Calculated properties

CdS (P-6m2); PBE+D3(BJ); ΔE_f -0.42 eV atom⁻¹ [expt.: CdS (P63mc): formation enthalpy -161.9 kJ/mol, or -0.839 eV/atom (single crystal, 298 K)]
Li4InVO6 (Cm); DFT-PBEsol (remark: without LO-TO splitting); highest phonon wavenumber at q = 0 (without LO–TO splitting) 846 cm^-1
AuCu3Sn4 (P2/m), uniaxial [100] strain of +3%; SevenNet-l3i5 (machine-learned potential); cell volume per atom 20.6 Å³/atom
GaScSi2O7 (C2); DFT-PBE; density ρ 3.820 g/cc; mean nearest-neighbour distance 1.713 Å; lattice parameter a 6.409 Å; b lattice parameter 8.384 Å; c 4.687 Å; lattice angle β of the conventional cell 102.5 degrees
orthorhombic nickel germanide; DFT-PBEsol; lattice parameter a 5.321 Å; b lattice parameter 3.439 Å; c 5.736 Å; density ρ 8.311 g/cc; mean nearest-neighbour distance 2.324 Å; minimum distance from Ni to its nearest neighbors 2.324 Å [expt.: a = 5.381, b = 3.428, c = 5.811 Å (on the paper's own axes)]
InAl4 (R-3m); PET-OMat-S (machine-learned potential); cell volume per atom 18.9 Å³/atom
Ta2NbN3 (P-62m), +3% [0001] uniaxial strain, lateral dimensions fixed; SevenNet-l3i5 (machine-learned potential); strain energy per atom 17.86 meV atom⁻¹; tension-positive uniaxial stress 16.28 GPa
TaNbC (P2/m); PET-OMat-S (machine-learned potential); Hill-averaged shear modulus G_H 100.2 GPa; E_Hill 261.2 GPa
ScB3As4 (Imm2), at 3 GPa; rVV10; lattice parameter a 3.425 Å; b lattice parameter 10.60 Å; c 7.586 Å; density ρ 4.549 g/cc; mean nearest-neighbour distance 2.081 Å; average first-shell bond length around the As site 2.047 Å
RuCoAl2 (P4/mmm); SevenNet-0 (machine-learned potential); Hill-averaged shear modulus G_H 55.81 GPa; E_Hill 152.8 GPa; C11 253.3 GPa; C12 169.6 GPa; C13 168.2 GPa; C33 232.1 GPa
CdHg3S2Se2 (P3m1), under an applied pressure of 8 GPa; SevenNet-l3i5+D3(BJ) (machine-learned potential); cell volume per atom 24.5 Å³/atom
B4P3N (P-43m); PBE+D3; isotropic Poisson ratio (VRH) 0.132; H_V (empirical estimate) 28.12 GPa; polycrystalline longitudinal elastic wave velocity v_l 11.92 km s⁻¹; transverse wave speed c_T in a polycrystalline solid 7.762 km s⁻¹; Debye temperature from elastic constants 1173 K
SiO2 (C2/c); DFT-PBEsol (remark: doubtful); hole eff. mass (directional harmonic avg.) 3.109 mₑ
Mg2PBr (R3m); DFT-PBEsol; theoretical minimum vertical band gap 0.369 eV
antifluorite beryllium carbide, uniaxial [111] strain of -2.25%; DFT (r2SCAN); cell volume per atom 6.6 Å³/atom [expt.: unstrained Be2C (Fm-3m): volume 6.77 Å³/atom (diffraction)]
KScTi2O6 (Amm2); SevenNet-0 (machine-learned potential); lowest Γ-point phonon frequency excluding acoustic modes (imaginary reported as negative) -94.98 cm^-1